Computed values

1. HfS2, atomically thin sheet, in the PtS2 lattice: r2SCAN (remark: without LO-TO splitting) highest optical phonon frequency at Γ 348 cm⁻¹
2. ordered CdScIn0.5Ga0.5O4 (C2/m, No. 12): PBE length of lattice vector a 10.99 Å, b-axis lattice constant 6.427 Å, cell length c 6.399 Å, theoretical density 5.577 g/cm^3, mean nearest-neighbor separation 2.106 Å, β (conventional cell) 124.2 °
3. L12 TiZn3: PBE mean atomic volume 15.0 Å3/atom [experiment: volume = 15.20 Å³/atom (diffraction)]
4. ordered AlAs0.5Sb0.5 (P3m1, No. 156): PET-OMat-S+D3(BJ) (machine-learned potential) (remark: without LO-TO splitting) highest optical phonon frequency at Γ 359 cm⁻¹
5. W3AlC2 (P63/mmc): PET-OMat-S (machine-learned potential) bulk modulus B0 232 GPa
6. Tl3NbSe4 (I-43m), on the lattice of Tl3VSe4: HSE06 calculated min. direct gap 2.702 eV
7. K2CuFeH6 (P4/mmm, No. 123): PET-OMat-S (machine-learned potential) formation energy from the elements 0.02 eV per atom
8. TaW3Si8 (I4/mmm), +2% uniaxial strain along [001]: PBE mean atomic volume 14.1 Å3/atom
9. ordered Sn0.5Ge0.5S2 (I-4, No. 82): mBJ (remark: doubtful) harmonic average of the effective mass of holes over crystal directions 0.822 m_0
10. Cs3BiSbBr9 (P3m1, No. 156), uniaxial [1-100] strain of +1.2%: PBE CBM effective mass 0.45 m_0
11. GeSn5 (P3m1, No. 156), uniaxial [0001] strain of -1.5%: GFN1-xTB (tight binding) mean atomic volume 32.1 Å3/atom
12. ordered Hg0.5Zn0.5Se0.5Te0.5 (R3m, No. 160), -3% equibiaxial strain in (10-10): PBEsol calculated energy band gap 0.00 eV
13. Cs2AuSbI6 (P4/mmm, No. 123): r2SCAN mean atomic volume 43.4 Å3/atom
14. MoO3, sheet, +0.75% biaxial strain in its plane: PBEsol electron affinity 6.78 eV
15. HfZr2O6 (I4/mmm, No. 139): HSE06@PBE calculated energy band gap 5.45 eV
16. GaAlB2N4 (Amm2): SevenNet-l3i5+D3(BJ) (machine-learned potential) mean atomic volume 8.2 Å3/atom
17. NiCu2Al (F-43m): PBE lowest Γ-point phonon frequency excluding acoustic modes (imaginary reported as negative) 164.1 cm⁻¹
18. CdZnSeTe (P3m1), -0.5% biaxial strain in the (0001) plane: Stillinger-Weber (force field) (remark: without LO-TO splitting) highest optical phonon frequency at Γ 304 cm⁻¹
19. Mg3ZnS4 (C2/m), +2.4% biaxial strain in the (010) plane: r2SCAN length of lattice vector a 12.39 Å, b-axis lattice constant 3.605 Å, cell length c 6.479 Å, theoretical density 3.106 g/cm^3, mean nearest-neighbor separation 2.577 Å, shortest Zn–neighbor distance in the first coordination shell 2.555 Å
20. Cr3TiSi4 (R3, No. 146): MACE-MPA-0 (machine-learned potential) mean atomic volume 13.1 Å3/atom
21. PbCoF5 (P2_1/c, No. 14): PBE+U maximum site-projected spin moment 3.240 μB
22. HfMoCN (P3m1, No. 156): PBEsol mean atomic volume 11.2 Å3/atom
23. O3-NaRhO2 (R-3m, No. 166), +3% equibiaxial strain in (0001): r2SCAN CBM effective mass 1.02 m_0
24. SbAsN2, atomically thin sheet, in-plane εxx = εyy = +0.75%: LAK calculated min. direct gap 2.328 eV
25. Sc2Ru3Pd3C2 (P-4m2, No. 115): PET-OMat-S (machine-learned potential) mean atomic volume 14.1 Å3/atom
26. cubic MoC (Fm-3m): LDA mean density of states in a window of roughly ±0.2 eV centred on EF 0.617 states/eV per atom, mean magnitude of the group velocity on the Fermi surface 6.042 10⁵ m/s
27. ordered PbZr0.5Ti0.5O3 (P4/mmm, No. 123), at 3 gigapascals: PBEsol mean atomic volume 13.0 Å3/atom
28. ErSmMn12As7 (P-6, No. 174): PBE mean atomic volume 14.7 Å3/atom
29. HfVTi2O8 (Cmm2, No. 35), under biaxial strain of +1% in the (100) plane, other dimensions fixed: PBEsol maximum site-projected spin moment 0.897 μB, mean in-plane stress (negative in compression) 4.833 GPa
30. VSeTe (P-6m2, No. 187), in the MoSeTe lattice: rev-vdW-DF2 mean density of states in a window of roughly ±0.2 eV centred on EF 0.660 states/eV per atom, spin polarization near EF -23.61 %, maximum site-projected spin moment 0.859 μB
31. RbNiI3 (P63/mmc): revPBE maximum site-projected spin moment 1.312 μB
32. Li2HCl (R-3m, No. 166), uniaxial [1-100] strain of +3%: GW (G0W0 from PBEsol) calculated energy band gap 5.77 eV